Simulation summary

Within r²SCAN, TbN [Fm-3m] (remark: doubtful) is found to have a DOS within ~0.2 eV of E_F of 0.397 states/eV per atom and a spin polarization near the Fermi level of -81.45 %.

Within GGA-PBE, Li6O2ClBr [P4/mmm] (+3.6% uniaxial strain along [001]) (remark: without LO-TO splitting) is found to have an ω_max(Γ) of 528 cm-1.

Hf3ZrO8 [P-1] was studied in GGA-PBE, where its energy relative to the ordered Pmm2 structure equals -0.103 meV per atom.

Within GGA-PBEsol, Hf2Au [I4/mmm] (+1.5% biaxial strain in the (001) plane) (remark: without LO-TO splitting) is found to have an ω_max(Γ) of 166 cm-1.

Mg3Sb2 [Pn-3m] was studied in HSE06@PBE, where its calculated bandgap equals 0.9 eV. Experimentally, Mg3Sb2 (α, P-3m1) has a band gap of 0.82 eV (298 K).

Within SCAN, Pb2GaNbO6 [P4/mmm] (+1% biaxial strain in the (100) plane) is found to have a calculated minimum direct band gap of 1.636 eV.

InGa3Se3S [P3m1] (+4.5% uniaxial strain along [1-100]) was studied in PBE+D3(BJ), where its average lateral strain equals -1.124 %.

SrRu2As2 [I4/mmm] (-1% uniaxial strain along [100]) was studied in SevenNet-0 (machine-learned potential) (remark: without LO-TO splitting), where its ω_max(Γ) equals 219 cm-1.

Within AM05, HfSi2 [Fddd] is found to have a Debye temperature Θ_D from the average sound velocity of 486.6 K.

In7N2P3As2 [Cm] (-1% biaxial strain in the (010) plane) was studied in GFN1-xTB (tight binding), where its mean atomic volume equals 23 Å3/atom.

CaTeO3 [P2_1/m] was studied in GGA-PBEsol, where its mass per unit volume equals 4.725 g/cm^3, its average nearest-neighbor distance equals 2.015 Å, its lattice parameter a equals 4.038 Å, its unit-cell parameter b equals 5.436 Å, its c equals 6.909 Å and its conventional unit cell angle β equals 91.70 degrees.

Within MACE-MPA-0+D3(BJ) (machine-learned potential), SiO2 [C2/c] (-1.5% uniaxial strain along [010]) is found to have a mean atomic volume of 14 Å3/atom. In experiments on unstrained SiO2 (C2/c), the volume is 17.22 Å³/atom (diffraction).

Within PBE+D3(BJ), Al2SeS [P-6m2] (+3% biaxial strain in the (0001) plane) (remark: doubtful: the result may have an error that comes from the set-up or the analysis) is found to have an effective mass of electrons of 0.72 m₀.

Within HSE06@PBE, AlGaPN [Pm] (remark: doubtful: the step to a band edge, which was taken from another method's bands, may not hold here) is found to have a calculated minimum direct band gap of 1.010 eV.

MgCdZn2S4 [P3m1] (-2% biaxial strain in the (0001) plane) was studied in PBEsol+D3(BJ), where its calculated minimum direct band gap equals 1.508 eV.

ordered ZnS0.5Te0.5 [P3m1] was studied in Stillinger-Weber (force field), where its G_Hill equals 34.84 GPa, its modulus of elasticity (Hill average) equals 93.43 GPa, its single-crystal elastic constant C11 equals 176.0 GPa, its single-crystal elastic constant C12 equals 89.83 GPa, its single-crystal elastic constant C13 equals 63.78 GPa and its single-crystal elastic constant C33 equals 120.0 GPa.

BaTi2SnO6 [P4/mmm] was studied in GGA-PBEsol, where its ΔE_f equals -2.7 eV atom⁻¹.

Within GGA-PBE, ordered Hf0.5Ti0.5N [Pmmn] (-1.5% biaxial strain in the (001) plane) is found to have a mean atomic volume of 11 Å3/atom.

Within rev-vdW-DF2, W2Ta2SeTe7 [Pm] is found to have an average distance from the Ta site to its 6 nearest neighbors of 2.763 Å.

L12 Pd3Fe (+2.4% biaxial strain in the (001) plane) was studied in MEAM (force field), where its mean atomic volume equals 14 Å3/atom.

Within rev-vdW-DF2, Al3B5N8 [Pmm2] (at 2 GPa) is found to have a mean atomic volume of 10 Å3/atom.

Within LDA, ordered Ge0.2Si0.8C [R3m] is found to have a mean atomic volume of 11 Å3/atom.

Within PET-MAD-S 1.6 (machine-learned potential), Ti2IrPtSi4 [Pm] (remark: without LO-TO splitting) is found to have an ω_max(Γ) of 475 cm-1.

rock-salt LaS (-1% biaxial strain in the (001) plane) was studied in PET-OMat-S (machine-learned potential), where its minimum optical phonon frequency ω_min at the Γ point (imaginary modes negative) equals 247.2 cm-1.